{"compound": "tetragonal Ru2ZnGe (ruthenium zinc germanide)", "space_group": "#123", "method": "PBE", "calculated band gap [eV]": 0.00}
{"compound": "zinc-blende ZnS", "system": "(110) facet, 11.6 Å thin film", "method": "HSE06@PBE", "calculated band gap [eV]": 3.53, "experiment": "bulk ZnS (sphalerite, F-43m): band gap 3.6 eV"}
{"compound": "rhombohedral indium monoselenide", "space_group": "#160", "system": "free-standing 2D crystal, N = 3 layers", "method": "HSE06+D3(BJ)", "calculated band gap [eV]": 1.52, "experiment": "InSe (R3m): band gap 1.47 eV (nanostructure, 5 layers, 300 K, Photoluminescence)"}
{"compound": "chalcopyrite CuAlS2", "space_group": "I-42d", "system": "(110) surface, 3.8 Å film", "method": "PBE", "calculated band gap [eV]": 2.60, "experiment": "bulk CuAlS2 (chalcopyrite, I-42d): band gap 3.49 eV"}
{"compound": "monoclinic CsAg2Cl2Br", "space_group": "#11", "method": "HSE06", "calculated band gap [eV]": 3.34}
{"compound": "rhombohedral AgBiAsCl", "space_group": "#160", "method": "HSE06@PBE", "calculated band gap [eV]": 1.00}
{"compound": "cubic indium", "space_group": "#229", "method": "LDA (VWN)", "calculated band gap [eV]": 0.00, "experiment": "In (phase not stated): band gap 0 eV (a metal, no gap)"}
{"compound": "Zn2STe", "space_group": "P3m1", "system": "(11-20) surface, 6.1 Å film", "method": "PBE", "calculated band gap [eV]": 2.16, "experiment": "bulk ZnS0.5Te0.5 (alloy): band gap 2.36 eV"}
{"compound": "MoO3-II", "space_group": "P21/m", "system": "sheet, 2 layers", "method": "WC", "calculated band gap [eV]": 1.67, "experiment": "bulk MoO3 (Pnma): optical gap 3.1 eV (commercial sample, approximate, optical absorption edge)"}
{"compound": "hexagonal graphite (carbon)", "system": "free-standing 2D crystal, N = 4 layers", "method": "LDA", "calculated band gap [eV]": 0.00, "experiment": "C (P63/mmc): band gap 0.0 eV (film, 1 layer, electrical transport in field-effect transistors)"}
{"compound": "CdI2-type magnesium iodide", "method": "LDA", "calculated band gap [eV]": 3.35}
{"compound": "rhombohedral bismuth sulfide", "space_group": "#166", "system": "free-standing 2D crystal, N = 3 layers", "method": "HSE06@PBE", "calculated band gap [eV]": 1.34, "experiment": "bulk Bi2S3 (phase not stated): band gap 1.3 eV (direct, approximate)"}
{"compound": "trigonal scandium oxide", "space_group": "#164", "method": "r²SCAN", "calculated band gap [eV]": 3.94, "experiment": "Sc2O3 (bixbyite, Ia-3): band gap 6.3 eV"}
{"compound": "tetragonal tungsten digermanide", "space_group": "#139", "system": "(100) facet, 6.7 Å thin film", "method": "optB86b-vdW", "calculated band gap [eV]": 0.00}
{"compound": "BaHfS3", "space_group": "P3m1", "system": "(11-20) surface, 6.7 Å film", "method": "PBE0@PBE", "calculated band gap [eV]": 3.71}
{"compound": "trigonal BaCd2P2 (barium cadmium phosphide)", "space_group": "#164", "system": "(11-20) facet, 8.9 Å thin film", "method": "HSE06@PBE", "calculated band gap [eV]": 1.35, "experiment": "bulk BaCd2P2 (P-3m1): band gap 1.46 eV (powder, photoluminescence)"}
{"compound": "InSc3O6", "space_group": "R3", "method": "LDA", "calculated band gap [eV]": 3.89}
{"compound": "hexagonal Na3Cl2Br", "space_group": "#187", "system": "(11-20) facet, 6.0 Å thin film", "method": "HSE06", "calculated band gap [eV]": 5.15}
{"compound": "corundum-type gallium oxide", "system": "(0001) facet, 9.0 Å thin film", "method": "HSE06@PBE", "calculated band gap [eV]": 4.62, "experiment": "bulk Ga2O3 (α, corundum, R-3c): band gap 5.1 eV"}
{"compound": "cubic ordered AlSb0.25As0.75", "space_group": "#215", "method": "PBE0@PBE", "calculated band gap [eV]": 1.95}
{"compound": "rhombohedral Bi", "space_group": "R-3m", "system": "(0001) surface, 3.9 Å film", "method": "revPBE", "calculated band gap [eV]": 0.56, "experiment": "bulk Bi (R-3m): smallest direct gap 0.01 eV (0 K, L-point gap of a semimetal, indirect band overlap)"}
{"compound": "monoclinic LiNH2O3", "space_group": "#14", "system": "free-standing 2D crystal, N = 2 layers", "method": "PBEsol+D3(BJ)", "calculated band gap [eV]": 2.47}
{"compound": "orthorhombic YSc2In2N5 (yttrium scandium indium nitride)", "space_group": "#44", "system": "(010) facet, 9.4 Å thin film", "method": "PBE", "calculated band gap [eV]": 1.33}
{"compound": "monoclinic Mg2Sn2SiGeO10", "space_group": "#8", "method": "LDA", "calculated band gap [eV]": 2.12}
{"compound": "Al8P4Sb3As", "space_group": "R3m", "method": "PBE0@PBE", "calculated band gap [eV]": 1.85}
{"compound": "iron", "system": "(111)-oriented film, thickness of about 12 Å, with substitution of the outermost Fe by Mo", "method": "PBEsol", "remark": "doubtful", "calculated band gap [eV]": 0.00}
{"compound": "orthorhombic ordered SnS1.5Te0.5", "space_group": "#44", "system": "(110) facet, 5.4 Å thin film", "method": "PBE", "remark": "doubtful: the gap is so narrow that the bands may be crossed or inverted", "calculated band gap [eV]": 0.05}
{"compound": "trigonal Cd3S2Se", "space_group": "#156", "system": "(11-20) facet, 8.5 Å thin film", "method": "GLLB-SC", "calculated band gap [eV]": 2.90}
{"compound": "trigonal BaMg2P2 (barium magnesium phosphide)", "space_group": "#164", "system": "(11-20) facet, 8.8 Å thin film", "method": "PBE0@PBE", "calculated band gap [eV]": 2.85}
{"compound": "diniobium carbide", "system": "(10-10)-oriented film, thickness ≈ 11 Å", "method": "r²SCAN", "calculated band gap [eV]": 0.00}
{"compound": "Ge5SiC2", "space_group": "P3m1", "system": "(11-20) surface, 5.4 Å film", "method": "r2SCAN+D3(BJ)", "calculated band gap [eV]": 0.00}
{"compound": "rhombohedral Na2H6SnO6", "space_group": "#148", "system": "free-standing 2D crystal, N = 2 layers", "method": "vdW-DF-C09", "calculated band gap [eV]": 3.58}